DFT results

## BaMn2As2 (I4/mmm), under biaxial strain of +3% in the (110) plane, other dimensions fixed
GGA-PBEsol results
largest local magnetic moment (spin contribution): 3.242 μB
ΔE vs. the undeformed cell: 13.95 meV per atom
avg. in-plane stress (+ = tension): 3.352 GPa
expt.: unstrained BaMn2As2 (ThCr2Si2 type, I4/mmm): ordered moment = 3.9 μB (for Mn)

## Sn4SSe2Te (Pm)
LDA results
harmonic average of the effective mass of holes over crystal directions: 0.932 m_0

## ScBa2Au3O7 (Pmmm), at 8 gigapascals
HSEsol results
computed energy band gap: 0.00 eV

## LiNbO3-type MnTiO3, +3% (0001) biaxial strain
GGA-PBE results
largest local magnetic moment (spin contribution): 4.349 μB
ΔE vs. the undeformed cell: 17.20 meV per atom
avg. in-plane stress (+ = tension): 8.555 GPa
expt.: unstrained MnTiO3 (R3c): ordered moment = 3.9 μB (for Mn, at 2 K, by neutron diffraction)

## L12 FePd3
r²SCAN results
density of electronic states g(E) within roughly 0.2 eV on either side of the Fermi level: 0.625 states/eV per atom
mean Fermi velocity ⟨vF⟩: 3.837 10⁵ m/s
spin polarization around the Fermi energy: -48.94 %
largest local magnetic moment (spin contribution): 3.520 μB
expt.: ordered moment = 2.73 μB (AuCu3 type, for Fe, literature value, atomic order possibly incomplete)

## NbSb2 (C2/m), -1.6% (010) biaxial strain
MACE-MPA-0 (machine-learned potential) results
volume per atom: 22.4 A^3/atom
expt.: unstrained NbSb2 (C2/m): volume = 22.35 Å³/atom (diffraction)

## Mo4Al2CO (P-3m1)
GGA-PBEsol results
ρ_calc: 7.556 g/cm^3
nearest-neighbor distance averaged over all atoms: 2.314 angstrom
unit-cell edge length a: 2.862 angstrom
c lattice constant: 14.43 angstrom
mean Mo-site bond distance (CN = 3): 2.167 angstrom

## In2AlP2As (P3m1)
r²SCAN results
compression modulus: 71 GPa

## InP, [110], [001] shear strain component = +1.2%
Vashishta (force field) results
lowest Γ-point phonon frequency excluding acoustic modes (imaginary reported as negative): 319.4 cm-1

## Nd2Ni7P4 (Pmn21)
GGA-PBE results
volume per atom: 13.9 A^3/atom
expt.: volume = 13.91 Å³/atom (diffraction)

## HfV2TiSi8 (Cm)
r2SCAN+rVV10 results
density of electronic states g(E) within roughly 0.4 eV on either side of the Fermi level: 0.414 states/eV per atom

## Ge3Sn (R3m)
SevenNet-l3i5 (machine-learned potential) results
volume per atom: 26.3 A^3/atom

## GaAlO3 (R3m), uniaxially strained by -2% along [1-100]
LDA results
computed lowest direct bandgap: 1.950 eV
expt.: GaAlO3 (alloy, R-3c): band gap = 6.45 eV (film, XPS energy-loss onset)

## PtSiCSn (R3m), using the PbSiCSn cell parameters
r2SCAN+rVV10 results
mean Fermi velocity ⟨vF⟩: 6.488 10⁵ m/s

## A-type Pr2O3 (P-3m1), uniaxially strained by -1.5% along [1-100]
SevenNet-l3i5 (machine-learned potential) results
ΔE vs. the undeformed cell: 0.796 meV per atom
uniaxial stress (+ tensile, − compressive): -1.100 GPa

## BaBr2 (Fm-3m), using the BaCl2 cell parameters
GGA-PBEsol results
orientationally averaged electronic relative permittivity εr,∞: 3.793
isotropically averaged refractive index n(λ → ∞): 1.948
optical anisotropy Δn (ne − no): 0.000
expt.: unstrained BaBr2 (orthorhombic, Pnma): refractive index = 1.75 (at 589 nm)

## ordered Mo0.5W0.5N (P3m1)
GGA-PBE results
heat of formation: -0.29 eV atom⁻¹

## TiSi2O6 (C2), +2% biaxial strain in the (100) plane
GGA-PBEsol results
remark: without LO-TO splitting
top zone-centre optical mode: 1111 cm-1

## Zr3TiSe8 (P-43m)
GGA-PBEsol results
volume per atom: 22.7 A^3/atom

## GaAl3As3Sb (R3m)
r²SCAN results
unit-cell edge length a: 4.102 angstrom
c lattice constant: 40.27 angstrom
ρ_calc: 4.222 g/cm^3
nearest-neighbor distance averaged over all atoms: 2.480 angstrom

## PtNiRuSi6 (Imm2)
r²SCAN results
density of electronic states g(E) within roughly 0.2 eV on either side of the Fermi level: 0.232 states/eV per atom

## Pt
r²SCAN results
compression modulus: 275 GPa
expt.: bulk modulus = 274.1 GPa (single crystal, 300 K, inelastic X-ray scattering)

## Al3P2As (P3m1), -1% uniaxial strain along [0001]
HSE06@PBE results
computed lowest direct bandgap: 3.196 eV

## Al6PN5 (P31m)
PET-OMAD-S (machine-learned potential) results
compression modulus: 167 GPa

## HfO2 (P42/nmc), -1.6% uniaxial strain along [100]
r²SCAN results
remark: without LO-TO splitting
top zone-centre optical mode: 687 cm-1
expt.: unstrained HfO2 (P21/c): highest zone-centre phonon = 773 cm⁻¹ (Raman scattering)

## Li2TaNbO6 (Fm-3m), at 2.5 gigapascals
PET-OMAD-S (machine-learned potential) results
volume per atom: 12.0 A^3/atom

## MoTiSe3Te (P21/m)
r2SCAN+rVV10 results
density of electronic states g(E) within roughly 0.4 eV on either side of the Fermi level: 0.287 states/eV per atom

## TaN (P-62m)
r²SCAN results
unit-cell edge length a: 5.210 angstrom
c lattice constant: 2.913 angstrom
ρ_calc: 14.18 g/cm^3
nearest-neighbor distance averaged over all atoms: 2.085 angstrom
smallest first-neighbour distance of tantalum: 2.043 angstrom
distance from tantalum to the furthest atom in its first coordination sphere: 2.168 angstrom
expt.: a = 5.191, c = 2.906 Å (ε, hexagonal), density = 14.1 g/cm³ (hexagonal, directly measured, not X-ray density)

## Bi2S3, sheet
GGA-PBEsol results
VBM depth below vacuum: 5.91 eV

## Cd6S5Se (P3m1)
PET-MAD-S 1.6 (machine-learned potential) results
elastic stiffness c44: 12.53 GPa

## NaLiTaNbS6 (R3)
MACE-MPA-0+D3(BJ) (machine-learned potential) results
elastic stiffness c11: 65.24 GPa
elastic stiffness c12: 44.25 GPa
elastic stiffness c13: 32.77 GPa
elastic stiffness c33: 85.03 GPa
elastic stiffness c44: -9.41 GPa

## Sc4Co7Ge6 (Im-3m), +1.6% strain along [111], no Poisson relaxation
LDA results
nearest-neighbor distance averaged over all atoms: 2.458 angstrom
smallest first-neighbour distance of germanium: 2.376 angstrom
distance from germanium to the furthest atom in its first coordination sphere: 2.443 angstrom